At the r2SCAN meta-GGA level, rhombohedral TiSi$_4$C$_5$ in No. 160 (-1% uniaxial strain along [1-100]) shows a volume of 11 Å³ per atom. At the r2SCAN+rVV10 level, Ba3SeO6 in R-3 shows a volume of 16 Å³ per atom. At the r2SCAN meta-GGA level, orthorhombic Na$_2$HgSnS$_2$Te$_2$ in No. 42 (+0.5% uniaxial strain along [001]) shows a volume of 32 Å³ per atom. At the r2SCAN meta-GGA level, orthorhombic TiAu$_4$ intermetallic in No. 62 (+1.5% biaxial strain in the (001) plane) shows a volume of 17 Å³ per atom. As measured, unstrained MnO (Fm-3m) has a volume of 10.97 Å³/atom (diffraction). At the MACE-MPA-0 (machine-learned potential) level, MnO in R-3m (-3.6% biaxial strain in the (0001) plane) shows a volume of 11 Å³ per atom. According to revTPSS, B2 IrAl in No. 221 (at 8 GPa) has a volume of 13 Å³ per atom. According to PET-OMat-S (machine-learned potential), tetragonal Hf$_2$Ir$_2$Co$_2$InGa in No. 115 has a volume of 16 Å³ per atom. At the MACE-MPA-0 (machine-learned potential) level, Pt2Ag5Au5 in Pmmm (+1% uniaxial strain along [010]) shows a volume of 18 Å³ per atom. According to DFT (PBEsol), tetragonal MnPd$_2$In intermetallic in No. 139 has a volume of 16 Å³ per atom. According to DFT (PBEsol), CaAu4Hg2 in I4/mmm has a volume of 20 Å³ per atom. According to DFT-LDA, monoclinic Ge$_4$SeTe$_3$ in No. 6 (at 4 GPa) has a volume of 23 Å³ per atom. At the PET-OMat-S+D3(BJ) (machine-learned potential) level, face-centered cubic Ar (-0.8% biaxial strain in the (111) plane) shows a volume of 39 Å³ per atom. According to DFT (PBEsol), tetragonal V$_8$Ru$_3$Pd intermetallic in No. 123 has a volume of 13 Å³ per atom. At the r2SCAN+D3(BJ) level, trigonal tantalum tungsten tin sulfide (TaWSn$_2$S$_8$) in No. 156 shows a volume of 21 Å³ per atom. According to MACE-MPA-0 (machine-learned potential), trigonal IrCu$_2$Al$_3$ intermetallic in No. 164 has a volume of 13 Å³ per atom. Experimentally, InTaO4 (P2/c) has a volume of 11.98 Å³/atom (diffraction). According to r2SCAN meta-GGA, InTaO4 in Pnc2 has a volume of 12 Å³ per atom. According to PET-OMat-S (machine-learned potential), orthorhombic magnesium nickel oxide (MgNi$_2$O$_3$) in No. 65 has a volume of 11 Å³ per atom. According to DFT-LDA, tetragonal ScHfCu$_4$Ga$_2$ intermetallic in No. 123 (remark: doubtful: it relaxed to a cell whose proportions differ from the given one's by over 8%) has a volume of 14 Å³ per atom. According to MACE-MPA-0 (machine-learned potential), cubic copper tin oxide (Cu$_6$SnO$_8$) in No. 225 (at 6 GPa) has a volume of 13 Å³ per atom. According to MS0, rhombohedral Ta$_2$Mo$_5$ intermetallic in No. 166 has a volume of 16 Å³ per atom. At the vdW-DF2 level, C4H6Se4 in P21/c shows a volume of 15 Å³ per atom. According to HSE06 hybrid DFT, tetragonal RuPt$_3$Al$_4$ intermetallic in No. 123 has a volume of 14 Å³ per atom. According to DFT-LDA, Rh3Co in Pm-3m (remark: doubtful) has a volume of 12 Å³ per atom. According to MACE-MPA-0 (machine-learned potential), monoclinic cadmium manganese sulfide (CdMnS$_2$) in No. 8 (-1% biaxial strain in the (100) plane) has a volume of 24 Å³ per atom.